compound	symmetry	measured	method	result
In₂Ga₃As₃P₂	R3m, rhombohedral	-	GGA-PBEsol	E_form -0.26 eV per atom
L12 Ni₃Fe	-	volume 11.14 Å³/atom (diffraction)	GGA-PBEsol	average volume per atom 10.6 Å^3/atom